First-principles data

| compound | space group | system | functional | computed band gap [eV] | experimental value |
|---|---|---|---|---|---|
| LaZrF₇ | P2₁, monoclinic | - | HSE06 | 8.6 | - |
| LiTl₂O₂F₃ | P-3m1, trigonal | - | HSE06 | 1.7 | - |
| Cs₂KZn₃As₃ | P-6m2, hexagonal | - | HSE06 | 1.1 | - |
| HgVO₃ | P-1, triclinic | - | HSE06 | 3.0 | - |
| Cd₂Pt₃O₈ | C2/m, monoclinic | - | r2SCAN | 1.4 | - |
| CeFe₅P₃ | Cmcm, orthorhombic | - | PBE | 0.0 | - |
| K₂Ba₂Te₂O₉ | P-3m1, trigonal | - | HSE06 | 1.1 | - |
| K₂SrTiO₄ | I-4, tetragonal | - | r2SCANh | 4.8 | - |
| CsAgO₂ | Cmcm, orthorhombic | - | HSE06 | 2.8 | - |
| LiCu₂TaSe₄ | P-42m, tetragonal | - | vdW-DF-cx | 1.5 | - |
| sodium fluoborate | Pmn2₁, orthorhombic | - | HSE06 | 10.1 | - |
| MgZnSi₂P₄ | P222₁, orthorhombic | - | HSE06 | 2.0 | - |
| Ag₂AuAsS₄ | Pmn2₁, orthorhombic | - | HSE06 | 1.6 | - |
| Cs5Cr2Nb3S10 | P-6m2 | - | r2SCAN+rVV10 | 0.0 | - |
| Rb₂GeBr₄ | I4/mmm, tetragonal | - | HSE06 | 1.7 | - |
| BaBiCuS₃ | P4/nmm, tetragonal | - | HSE06 | 0.2 | - |
| trifluorochlorosilane | R3m, rhombohedral | - | HSE06 | 8.0 | - |
| Hf₂CCl₂ | P-3m1, trigonal | - | HSE06+D3 | 0.0 | - |
| Ba₃In₂O₆ | I4/mmm, tetragonal | - | HSE06 | 2.1 | band gap 2.8 eV (tetragonal, powder) |
| RbRhF₄ | C2/c, monoclinic | - | r2SCAN | 1.3 | - |
| Ge₂SeS | P2₁/m, monoclinic | - | HSE06 | 1.4 | Ge2SeS (alloy, Pnma): band gap 1.28 eV (optical absorption) |
| diindium tritelluride | P2₁, monoclinic | - | r2SCAN+rVV10 | 1.0 | In2Te3 (high-temperature, sphalerite, F-43m): band gap 1.04 eV (298 K) |
| CaMg | Pm-3m, cubic | nonmagnetic calculation | PBE | 0.0 | - |
| PbGaIO₆ | P312, trigonal | - | r2SCANh | 3.2 | - |
| Si2H6Te | P-1 | - | r2SCAN+rVV10 | 3.1 | - |
| Lu3SeI7 | P3m1 | - | rev-vdW-DF2 | 2.4 | - |
| Na₂CaSnS₄ | I-42m, tetragonal | - | r2SCAN | 2.7 | - |
| Li₂LaVN₃ | C2/m, monoclinic | - | r2SCAN+rVV10 | 0.2 | - |
| Pb₂Au₄SeS₃ | P2₁, monoclinic | - | HSE06 | 1.6 | - |
| Be₂Ga₂Te₅ | C2, monoclinic | - | HSE06 | 1.9 | - |
| lithium orthothiophosphate | Pmn2₁, orthorhombic | - | PBE | 2.8 | - |
| RbLiMnO₂ | Amm2, orthorhombic | - | HSE06 | 2.0 | - |